Relaxed structures from a DFT study of Te on Se's site in ZnSe (F-43m)

They can include metastable forms and reference structures, such as a clean host or a free molecule. Learned potentials proposed many of the starting structures, and made any amorphous part.

A periodic cell (Se26TeZn27), relaxed in r2SCAN:
54
Lattice="-8.4998 0 8.4998 0 8.4998 8.4998 -8.4998 8.4998 0" pbc="T T T"
Zn -2.836 2.837 0.002
Zn -2.836 0.008 2.831
Zn -5.662 2.842 2.834
Zn -8.496 5.665 2.832
Zn -0.067 2.908 2.904
Zn -5.595 8.433 2.901
Se -4.245 4.249 4.25
Se -7.086 7.064 4.269
Se -9.932 9.909 4.269
Zn -5.663 0.007 5.659
Zn -8.496 2.836 5.659
Zn -2.83 2.842 5.665
Zn -11.332 5.672 5.666
Zn -5.663 5.67 5.665
Zn -8.497 8.506 5.672
Zn -5.666 11.337 5.67
Se -7.087 4.266 7.064
Se -9.913 7.079 7.083
Se -4.245 7.081 7.08
Se -12.725 9.91 7.063
Se -7.078 9.914 7.086
Se -9.915 12.749 7.083
Zn -5.593 2.909 8.426
Zn -0.07 8.432 8.426
Zn -14.164 5.668 8.499
Zn -8.495 5.677 8.502
Zn -2.832 5.672 8.496
Zn -11.325 8.504 8.499
Zn -5.661 8.501 8.496
Zn -8.499 11.34 8.496
Se -9.931 4.267 9.91
Se -12.727 7.062 9.911
Se -7.08 7.085 9.918
Te -15.581 9.916 9.914
Se -9.912 9.915 9.915
Se -4.25 9.915 9.917
Se -7.08 12.746 9.915
Se -12.726 12.767 9.922
Se -9.933 15.562 9.923
Zn -11.329 5.67 11.334
Zn -5.665 5.677 11.33
Zn -8.502 8.503 11.334
Zn -11.327 11.336 11.331
Se -7.079 9.913 12.746
Se -12.746 15.58 12.749
Se -9.914 7.079 12.751
Se -12.73 9.92 12.767
Se -9.916 12.749 12.751
Se -15.573 12.767 12.768
Zn -8.501 5.67 14.165
Zn -11.33 8.504 14.164
Se -9.931 9.922 15.565
Se -12.746 12.747 15.582
Se -15.574 15.563 15.563

A periodic cell (Se63TeZn64), relaxed in r2SCAN:
128
Lattice="-11.333 0 11.333 0 11.333 11.333 -11.333 11.333 0" pbc="T T T"
Zn -2.837 2.836 -0.001
Zn -5.668 5.668 -0.001
Zn -8.5 8.498 -0.001
Zn -2.835 0.001 2.834
Zn -5.666 2.836 2.834
Zn -8.499 5.67 2.834
Zn -2.852 5.687 2.84
Zn -11.335 8.499 2.834
Zn -5.649 8.484 2.84
Zn -0.08 2.916 2.914
Zn -8.42 11.253 2.913
Se -4.252 4.251 4.253
Se -7.081 7.08 4.253
Se -9.915 9.881 4.283
Se -12.782 12.751 4.284
Zn -5.668 0.001 5.666
Zn -8.5 2.836 5.667
Zn -2.852 2.843 5.684
Zn -11.335 5.668 5.666
Zn -5.666 5.67 5.668
Zn -0.007 5.687 5.684
Zn -14.167 8.501 5.667
Zn -8.493 8.484 5.685
Zn -2.834 8.502 5.667
Zn -11.334 11.334 5.669
Zn -5.65 11.328 5.684
Zn -8.499 14.168 5.669
Se -7.081 4.25 7.082
Se -9.924 7.082 7.083
Se -4.25 7.082 7.084
Se -12.751 9.913 7.086
Se -7.081 9.912 7.086
Se -15.583 12.74 7.084
Se -9.917 12.748 7.082
Se -12.751 15.584 7.085
Zn -8.499 0.001 8.496
Zn -11.334 2.836 8.498
Zn -5.649 2.843 8.482
Zn -14.167 5.669 8.499
Zn -8.493 5.687 8.482
Zn -2.834 5.67 8.499
Zn -16.999 8.501 8.499
Zn -11.334 8.502 8.501
Zn -5.666 8.501 8.499
Zn -0.007 8.484 8.482
Zn -14.166 11.334 8.501
Zn -8.499 11.335 8.499
Zn -2.853 11.328 8.481
Zn -11.334 14.169 8.499
Zn -5.667 14.169 8.5
Zn -8.499 17.001 8.5
Se -9.913 4.282 9.883
Se -12.751 7.084 9.916
Se -7.081 7.083 9.915
Se -15.581 9.913 9.916
Se -9.915 9.915 9.917
Se -4.252 9.912 9.915
Se -18.383 12.749 9.884
Se -12.75 12.749 9.917
Se -7.083 12.748 9.917
Se -15.581 15.584 9.915
Se -9.917 15.582 9.917
Se -12.752 18.413 9.915
Zn -8.419 2.916 11.25
Zn -11.335 5.67 11.332
Zn -5.649 5.687 11.326
Zn -14.166 8.502 11.332
Zn -8.5 8.501 11.332
Zn -2.852 8.484 11.326
Zn -16.997 11.334 11.332
Zn -11.333 11.335 11.333
Zn -5.666 11.335 11.332
Zn -0.082 11.255 11.251
Zn -14.168 14.169 11.333
Zn -8.5 14.169 11.333
Zn -11.334 17.003 11.332
Se -15.583 7.082 12.742
Se -9.916 7.079 12.749
Se -7.083 9.915 12.749
Te -21.248 12.75 12.749
Se -18.384 15.614 12.747
Se -12.75 15.582 12.75
Se -12.782 21.216 12.747
Se -12.783 4.281 12.753
Se -18.384 9.882 12.751
Se -12.75 9.915 12.751
Se -15.584 12.748 12.75
Se -9.916 12.748 12.75
Se -4.247 12.748 12.751
Se -7.083 15.582 12.751
Se -15.583 18.415 12.758
Se -9.917 18.416 12.751
Zn -8.499 5.671 14.168
Zn -11.333 8.501 14.166
Zn -5.667 8.503 14.167
Zn -14.168 11.334 14.167
Zn -8.5 11.335 14.166
Zn -16.998 14.169 14.166
Zn -11.333 14.169 14.166
Zn -14.166 17.001 14.167
Se -12.752 7.084 15.585
Se -15.581 9.912 15.585
Se -9.917 9.915 15.584
Se -18.384 12.745 15.615
Se -12.75 12.748 15.583
Se -7.083 12.749 15.584
Se -21.251 15.614 15.617
Se -15.581 15.583 15.585
Se -9.916 15.582 15.583
Se -18.414 18.417 15.585
Se -12.751 18.412 15.585
Se -15.585 21.247 15.585
Zn -8.499 8.503 16.999
Zn -11.334 11.335 17
Zn -14.166 14.169 16.999
Zn -17 17.002 17
Se -12.752 9.913 18.415
Se -9.916 12.749 18.418
Se -15.583 12.755 18.416
Se -18.415 15.583 18.419
Se -12.751 15.582 18.415
Se -21.241 18.415 18.417
Se -15.583 18.414 18.417
Se -18.414 21.247 18.415
Se -12.784 12.745 21.216
Se -15.585 15.583 21.248
Se -18.414 18.413 21.248
Se -21.251 21.215 21.218

A periodic cell (Se26TeZn27), relaxed in HSE06:
54
Lattice="-8.4998 0 8.4998 0 8.4998 8.4998 -8.4998 8.4998 0" pbc="T T T"
Zn -2.836 2.837 0.002
Zn -2.836 0.008 2.831
Zn -5.662 2.842 2.834
Zn -8.496 5.665 2.832
Zn -0.067 2.908 2.904
Zn -5.595 8.433 2.901
Se -4.245 4.249 4.25
Se -7.086 7.064 4.269
Se -9.932 9.909 4.269
Zn -5.663 0.007 5.659
Zn -8.496 2.836 5.659
Zn -2.83 2.842 5.665
Zn -11.332 5.672 5.666
Zn -5.663 5.67 5.665
Zn -8.497 8.506 5.672
Zn -5.666 11.337 5.67
Se -7.087 4.266 7.064
Se -9.913 7.079 7.083
Se -4.245 7.081 7.08
Se -12.725 9.91 7.063
Se -7.078 9.914 7.086
Se -9.915 12.749 7.083
Zn -5.593 2.909 8.426
Zn -0.07 8.432 8.426
Zn -14.164 5.668 8.499
Zn -8.495 5.677 8.502
Zn -2.832 5.672 8.496
Zn -11.325 8.504 8.499
Zn -5.661 8.501 8.496
Zn -8.499 11.34 8.496
Se -9.931 4.267 9.91
Se -12.727 7.062 9.911
Se -7.08 7.085 9.918
Te -15.581 9.916 9.914
Se -9.912 9.915 9.915
Se -4.25 9.915 9.917
Se -7.08 12.746 9.915
Se -12.726 12.767 9.922
Se -9.933 15.562 9.923
Zn -11.329 5.67 11.334
Zn -5.665 5.677 11.33
Zn -8.502 8.503 11.334
Zn -11.327 11.336 11.331
Se -7.079 9.913 12.746
Se -12.746 15.58 12.749
Se -9.914 7.079 12.751
Se -12.73 9.92 12.767
Se -9.916 12.749 12.751
Se -15.573 12.767 12.768
Zn -8.501 5.67 14.165
Zn -11.33 8.504 14.164
Se -9.931 9.922 15.565
Se -12.746 12.747 15.582
Se -15.574 15.563 15.563

A periodic cell (Se26TeZn27), relaxed in DD-RSH-CAM:
54
Lattice="-8.4998 0 8.4998 0 8.4998 8.4998 -8.4998 8.4998 0" pbc="T T T"
Zn -2.836 2.837 0.002
Zn -2.836 0.008 2.831
Zn -5.662 2.842 2.834
Zn -8.496 5.665 2.832
Zn -0.067 2.908 2.904
Zn -5.595 8.433 2.901
Se -4.245 4.249 4.25
Se -7.086 7.064 4.269
Se -9.932 9.909 4.269
Zn -5.663 0.007 5.659
Zn -8.496 2.836 5.659
Zn -2.83 2.842 5.665
Zn -11.332 5.672 5.666
Zn -5.663 5.67 5.665
Zn -8.497 8.506 5.672
Zn -5.666 11.337 5.67
Se -7.087 4.266 7.064
Se -9.913 7.079 7.083
Se -4.245 7.081 7.08
Se -12.725 9.91 7.063
Se -7.078 9.914 7.086
Se -9.915 12.749 7.083
Zn -5.593 2.909 8.426
Zn -0.07 8.432 8.426
Zn -14.164 5.668 8.499
Zn -8.495 5.677 8.502
Zn -2.832 5.672 8.496
Zn -11.325 8.504 8.499
Zn -5.661 8.501 8.496
Zn -8.499 11.34 8.496
Se -9.931 4.267 9.91
Se -12.727 7.062 9.911
Se -7.08 7.085 9.918
Te -15.581 9.916 9.914
Se -9.912 9.915 9.915
Se -4.25 9.915 9.917
Se -7.08 12.746 9.915
Se -12.726 12.767 9.922
Se -9.933 15.562 9.923
Zn -11.329 5.67 11.334
Zn -5.665 5.677 11.33
Zn -8.502 8.503 11.334
Zn -11.327 11.336 11.331
Se -7.079 9.913 12.746
Se -12.746 15.58 12.749
Se -9.914 7.079 12.751
Se -12.73 9.92 12.767
Se -9.916 12.749 12.751
Se -15.573 12.767 12.768
Zn -8.501 5.67 14.165
Zn -11.33 8.504 14.164
Se -9.931 9.922 15.565
Se -12.746 12.747 15.582
Se -15.574 15.563 15.563
